Computed values

## Ge1 Hf2 Si1 Y2 (space group P4mm), at the lattice parameters of Y$_2$Ti$_2$GeSi
SOGGA11 results
DOS near E$_F$ (about ±0.2 eV): 0.731 states/eV per atom

## Li4Ag4SeS3 (space group Cm)
HSE results
remark: doubtful: it includes the strain energy of another functional's geometry
mixing energy relative to LiAgS and LiAgSe in the Pmn21 structure: 2.006 meV per atom

## Cu1 P2 Zr1 (space group P4/nmm)
vdW-DF-cx results
volume: 14.8 Å³/atom

## Cu1 Ni1 Zn1 Zr1 (space group F$\bar{4}$3m), at the lattice parameters of TiNiCuZn
r2SCAN+rVV10 results
net spin moment: 0.00 μ_B/atom

## In (space group I4/mmm), -2% axial strain in the [001] direction
HSE results
DOS near E$_F$ (about ±0.2 eV): 0.388 states/eV per atom
mean magnitude of the group velocity on the Fermi surface: 17.04 10⁵ m/s

## Ag1 As1 O3 (space group C2/m)
BEEF-vdW results
volume: 13.0 Å³/atom
experimental value: Ag1 As1 O3 (Pca21): volume 13.57 Å³/atom (diffraction)

## Ga1 Rh7 (space group Fm$\bar{3}$m), +1.6% axial strain in the [001] direction
GFN1-xTB (tight binding) results
energy difference ΔE with respect to the unstrained lattice: 2.264 meV per atom
tension-positive uniaxial stress: 2.806 GPa

## C1 Ti1 V1 (space group P2$_1$/m)
PET-OMat-S (machine-learned potential) results
volume: 12.0 Å³/atom

## Cd5S4Te (space group I-4)
GGA-PBEsol results
remark: doubtful
mean clamped-ion dielectric constant: 7.072
isotropic average of the lattice thermal conductivity tensor at 300 K: 5.552 W/mK
κ$_{lat}$ ⊥ c at 300 K: 5.828 W/mK
κ$_L$ along the c axis at 300 K: 4.998 W/mK
mean phonon thermal conductivity κ$_{ph}$ at 300 K, excluding phonon-isotope scattering: 5.649 W/mK
mean long-wavelength refractive index: 2.659

## MoNi (space group Pmma)
HSEsol results
lowest optical phonon frequency at Γ (imaginary shown as negative): 56.03 cm-1

## tI16-B$_2$CO
GGA-PBEsol results
lowest optical phonon frequency at Γ (imaginary shown as negative): 393.2 cm-1
mean clamped-ion dielectric constant: 5.142
mean long-wavelength refractive index: 2.268
extraordinary minus ordinary refractive index: 0.014

## Cd1 Mn2 O6 Zr1 (space group R3)
PBEsol+U results
harmonic mean of the directional hole effective masses: 1.012 m₀
maximum site-projected spin moment: 4.541 Bohr magnetons

## Mo1 O4 Sr1 (space group Cmcm)
HSE results
theoretical energy band gap: 5.40 eV

## Ge1 Mg2 O4 (space group Imma)
GGA-PBEsol results
modulus of rigidity (Hill average): 75.95 GPa
Young's modulus (Voigt–Reuss–Hill average): 195.7 GPa
Poisson's ratio (Voigt–Reuss–Hill average): 0.288
longitudinal acoustic velocity (polycrystalline average): 7.777 km/s
aggregate shear-wave velocity V$_S$: 4.243 km/s
experimental value: Ge1 Mg2 O4 (olivine structure, Pnma): longitudinal speed of sound 7.31 km/s (polycrystal, bulk density 4.038 g/cm3), transverse speed of sound 4.16 km/s (polycrystal, bulk density 4.038 g/cm3); Ge1 Mg2 O4 (spinel, Fd-3m): shear modulus 110 GPa (single crystal, 298 K)

## Hg1 O2 (space group Pa$\bar{3}$), under 15 GPa pressure
HSE results
volume: 12.3 Å³/atom
experimental value: Hg1 O2 (Pbca) at ambient pressure: volume 14.62 Å³/atom (diffraction)

## In4 N2 P1 Sb1 (space group P$\bar{4}$m2)
r²SCAN results
DOS near E$_F$ (about ±0.2 eV): 0.233 states/eV per atom

## chalcopyrite AgGaS2 (space group I-42d), +1.5% uniaxial strain along [001], other dimensions held
WC results
energy difference ΔE with respect to the unstrained lattice: 1.248 meV per atom
tension-positive uniaxial stress: 1.223 GPa

## antifluorite Mg$_2$Si, -3.6% axial strain in the [001] direction
r²SCAN results
remark: without LO-TO splitting
highest optical phonon frequency at Γ: 301 cm-1
experimental value: unstrained Mg2Si (Fm-3m): highest zone-centre phonon 267 cm⁻¹ (at 300 K)

## VRuPtPd (space group Pmmm)
GGA-PBEsol results
bulk modulus K: 275 GPa

## Ag1 As1 Cl6 Rb2 (space group Fm$\bar{3}$m)
GGA-PBEsol results
remark: without LO-TO splitting
highest optical phonon frequency at Γ: 279 cm-1

## Al1 Ga2 In1 P4 (space group R3m)
GFN1-xTB (tight binding) results
volume: 22.9 Å³/atom

## RbBr3 (space group P-1)
DFT-LDA results
volume: 36.6 Å³/atom

## ZnCd2HgSe4 (space group Pmm2)
GGA-PBEsol results
lowest optical phonon frequency at Γ (imaginary shown as negative): 24.78 cm-1
isotropic average of the lattice thermal conductivity tensor at 300 K: 1.975 W/mK
mean phonon thermal conductivity κ$_{ph}$ at 300 K, excluding phonon-isotope scattering: 1.991 W/mK

## Br6 In1 Pb1 Sc1 (space group P312)
HSE results
unit-cell parameter a: 7.442 angstrom
c-axis lattice parameter: 7.084 angstrom
calculated density: 4.137 g/cm^3
average nearest-neighbour interatomic distance: 2.783 angstrom